DFT results

[GGA-PBEsol] BaPd2GeAs (I4/mmm): volume = 20 Å³/atom
[GGA-PBEsol] SrCaY4O8 (F-43m): volume = 16 Å³/atom
[PET-OMat-S (machine-learned potential)] Y3IrNi2Al3 (P-62m, hexagonal): volume = 19 Å³/atom
[GGA-PBEsol] Y2Ga2Se (C2/m, monoclinic): volume = 22 Å³/atom
[GGA-PBEsol] Hg3CdSe2Te2 (Cm, monoclinic): volume = 32 Å³/atom
[r²SCAN] Ag2Se (Pnma, orthorhombic): volume = 20 Å³/atom; vs experiment: Ag2Se (P212121): volume 19.86 Å³/atom (290 K, diffraction)
[r²SCAN] Mg3Ir2CuIn3 (P-62m, hexagonal): volume = 18 Å³/atom
[PET-MAD-S 1.6+D3(BJ) (machine-learned potential)] SnPbTi2O6 (I4mm, tetragonal): volume = 13 Å³/atom